DFT results

Q: What does PET-MAD-S 1.6 (machine-learned potential) give for trigonal ordered W0.5Mo0.5N [P3m1, No. 156]?
A: The average volume per atom is 11.8 Å^3/atom.

Q: What does GGA-PBE give for a 2D sheet of WSSe?
A: The CBM depth below vacuum is 3.60 eV.

Task: estimate the PET-OMat-S (machine-learned potential) result for the V_S^{×} defect (site 1 of 3) in monoclinic Al2S3 [Cc, No. 9] (30-atom simulation cell, S-rich chemical potentials).
Answer: formation energy E_f 2.68 eV

Q: What does PBEsol+D3 give for a 2D sheet of Si2GeP3 (remark: doubtful: the result may have an error that comes from the set-up or the analysis)?
A: The CBM depth below vacuum is 3.93 eV.

Task: estimate the MS2 result for monoclinic SnGeCSi2 [Cm, No. 8] (remark: doubtful: it includes the strain energy of another functional's geometry).
Answer: formation energy from the elements 0.40 eV/atom

Q: What does RPBE give for a neutral Zr interstitial in ZrSnTe [P4/nmm] (24-atom cell, from the pure elements) (remark: doubtful: it includes the strain energy of another functional's geometry)?
A: The formation energy E_f is 4.70 eV.

Task: estimate the r²SCAN result for the (11-20) surface of trigonal InScO3 [P3m1, No. 156] (8.4 Å thin film).
Answer: theoretical bandgap energy 2.61 eV

Q: What does SevenNet-l3i5 (machine-learned potential) give for the (11-20) surface of rhombohedral CoAg [R-3m, No. 166] (5.3 Å thin film)?
A: The E_surf is 1.28 J m-2.

Q: What does optB86b-vdW give for a sheet of B2CTe [R3m] (1 layer) (remark: doubtful)?
A: The work function φ is 4.18 eV.

Task: estimate the PW91 result for rhombohedral LiFe6Ge4 [R-3m, No. 166] (remark: doubtful: it includes the strain energy of another functional's geometry).
Answer: formation energy from the elements -0.16 eV/atom

Task: estimate the HSE result for a 2D sheet of rhombohedral Nb3Br8 [R-3m, No. 166] (2 layers thick).
Answer: theoretical bandgap energy 0.32 eV
As measured, bulk Nb3Br8 (layer-dimerized low-temperature phase, R-3m) has an optical gap of 0.37 eV (single crystal, FTIR transmission spectroscopy).

Task: estimate the PET-OMat-S+D3(BJ) (machine-learned potential) result for the V_O^{×} defect in alpha-quartz GeO2 [P3_221, No. 154] (27-atom simulation cell, Ge-rich chemical potentials).
Answer: formation energy E_f 0.69 eV

Task: estimate the GGA-PBEsol result for a neutral Ti-on-Zr antisite (site 1 of 3) in HfZr3Ti2N6 [Cm] (36-atom cell, from the pure elements).
Answer: formation energy E_f 0.14 eV

Q: What does GGA-PBE give for the (010) surface of Ta2O5 [Pmmn] (19.7 Å film)?
A: The CBM depth below vacuum is 4.53 eV.
In the lab, Ta2O5 (phase not stated) shows an electron affinity of 3.2 eV.

Q: What does GGA-PBEsol give for the (001) surface of orthorhombic SnHf3O8 [Immm, No. 71] (3.4 Å thin film)?
A: The E_surf is 2.17 J m-2.

Task: estimate the GGA-PBEsol result for InCu3O2 [R-3m].
Answer: formation energy from the elements -0.40 eV/atom